DFT results

DFT (PBE) predicts that monoclinic LiAg3Rh2O6 (C2/m, monoclinic) (+1.5% uniaxial strain along [001]) has a theoretical band gap of 0.00 eV. HSE06@PBE predicts that monoclinic SnGe3Si2N8 (Pm, monoclinic) (-0.8% biaxial strain in the (001) plane) has a theoretical smallest direct gap of 3.621 eV. DFT (PBEsol) predicts that orthorhombic WMoSe6 (Amm2, orthorhombic) has a formation energy of 0.18 eV/atom. DFT (PBEsol) predicts that cubic Cs2ScTlCl6 (Fm-3m, cubic) (+0.8% biaxial strain in the (001) plane) has a density of 3.651 g/cm³, a mean distance to the nearest neighbour of 2.807 Å, a shortest distance from Sc to its first shell of neighbours of 2.465 Å, a longest distance from Sc to its first shell of neighbours of 2.479 Å and a strain normal to the (001) plane of -0.243 %. DFT (r2SCAN) gives orthorhombic FePtPdNi (Pmmm, orthorhombic) (+2% uniaxial strain along [001]) a magnetic moment of 1.26 μB/atom. PET-OMat-S (machine-learned potential) gives hexagonal MoZrC2 (P63mc, hexagonal) (at 6 GPa) a volume of 13.6 Å³/atom. DFT (PBEsol) gives a 2D sheet of TaSnSe4 (+1.2% biaxial strain in its plane) a density of states within about 0.2 eV of the Fermi level of 0.282 states/eV per atom, an energy relative to the unstrained cell of 2.574 meV/atom and a mean in-plane stress, positive in tension of 0.881 N/m. vdW-DF-C09 predicts that 1T-niobium ditelluride (P-3m1, trigonal) (-1.5% biaxial strain in the (0001) plane) (remark: without LO-TO splitting) has a highest zone-center phonon of 263 cm-1. Measurements on unstrained NbTe2 (monoclinic distorted 1T, C2/m) find a highest zone-centre phonon of 254.1 cm⁻¹ (Raman spectroscopy). PBE+D3(BJ) predicts that trigonal Sn4S5Se3 (P3m1, trigonal) has a volume of 23.6 Å³/atom. MACE-MPA-0 (machine-learned potential) predicts that HfNb3O8 (R-3m) has a shear modulus (Hill average) of 75.12 GPa, a Young's modulus (Hill average) of 206.9 GPa, an elastic constant C11 of 383.9 GPa, an elastic constant C12 of 207.6 GPa, an elastic constant C13 of 252.8 GPa and an elastic constant C33 of 326.6 GPa. DFT (r2SCAN) predicts that monoclinic TaNb2AsO10 (Pm, monoclinic) has an electron effective mass of 1.02 m_e. DFT (PBEsol) gives trigonal potassium aurate (P-3m1, trigonal) (on the lattice of AgAuO2) a density of states within about 0.2 eV of the Fermi level of 0.625 states/eV per atom and a mean Fermi velocity of 2.278 10⁵ m/s. PET-OMat-S (machine-learned potential) predicts that orthorhombic InBAsP (Pmm2, orthorhombic) has a lowest optical phonon at the zone centre (negative if imaginary) of 85.52 cm⁻¹. r²SCAN+D4 gives Li2Be2CSe (P4mm) a theoretical smallest direct gap of 2.279 eV. DFT (PBEsol) gives tetragonal KLiMnS2 (I-4m2, tetragonal) (remark: not the ground state) a formation energy of -1.01 eV/atom. hybrid DFT (HSE06) predicts that tetragonal K2HF (P4/mmm, tetragonal) has a theoretical smallest direct gap of 5.238 eV. DFT (PBEsol) predicts that rhombohedral LiCuCl2 (R-3m, rhombohedral) (at 9 GPa) has a volume of 14.2 Å³/atom. PBE+D3(BJ) predicts that WMo3S5Se3 (Cm) (+1.5% biaxial strain in the (100) plane) has a lattice constant a of 25.20 Å, a lattice constant b of 3.246 Å, a lattice constant c of 5.618 Å, a density of 6.441 g/cm³, a mean distance to the nearest neighbour of 2.442 Å and a shortest distance from S to its first shell of neighbours of 2.406 Å. DFT (PBEsol) gives RuCo3Si8 (C2/m) (at 3 GPa) a longest distance from Co to its first shell of neighbours of 2.320 Å and a change in volume of -1.495 %. PET-MAD-S 1.6 (machine-learned potential) predicts that tetragonal Cd2MgWO6 (I4/m, tetragonal) (remark: without LO-TO splitting) has a highest zone-center phonon of 878 cm-1. PBE+D3(BJ) predicts that HgFI (P-4m2) has a hole mass (harmonic mean over directions) of 1.164 m_e. DFT (LDA) predicts that orthorhombic lithium metasilicate (Cmc21, orthorhombic) (remark: doubtful: it includes the strain energy of another functional's geometry) has a formation energy of -2.77 eV/atom. When it is measured, the formation enthalpy is -1648.1 kJ/mol (298 K). PET-OMAD-S (machine-learned potential) gives trigonal Ga3SbAs2 (P3m1, trigonal) a formation energy of -0.22 eV/atom. PW91 predicts that orthorhombic Ge2CO6 (C222, orthorhombic) has an electron effective mass of 0.48 m_e. DFT (r2SCAN) gives trigonal ZrWC (P3m1, trigonal) a lowest optical phonon at the zone centre (negative if imaginary) of 133.7 cm⁻¹. PET-OMAD-S (machine-learned potential) gives InGa3O6 (R3) (+2% biaxial strain in the (0001) plane) a volume of 10.7 Å³/atom. HSEsol gives tetragonal Bi2ScAlO6 (P4/mmm, tetragonal) a theoretical smallest direct gap of 2.074 eV. DFT (PBE) gives SnSb (Fm-3m) (on the lattice of SnAs) an elastic constant C44 of 10.61 GPa. PBE+D3(BJ) predicts that monoclinic Hf3ZrSe8 (P2/m, monoclinic) (+0.75% biaxial strain in the (100) plane) has an energy relative to the unstrained cell of 1.096 meV/atom and a mean in-plane stress, positive in tension of 1.017 GPa. PW91 predicts that tetragonal Pt2NiCu9 (P4/mmm, tetragonal) (-3% biaxial strain in the (110) plane) (remark: doubtful) has a density of states within about 0.4 eV of the Fermi level of 0.440 states/eV per atom. DFT (PBEsol) predicts that Li2CuInAs2 (R3m) (at 10 GPa) has a lattice constant a of 4.052 Å, a lattice constant c of 20.25 Å, a density of 5.918 g/cm³, a mean distance to the nearest neighbour of 2.402 Å and a mean distance from the In site to its 10 nearest neighbours of 2.842 Å. DFT (PBE) gives berlinite AlPO4 (P3121) (-2% biaxial strain in the (0001) plane) a strain normal to the (0001) plane of 0.624 %.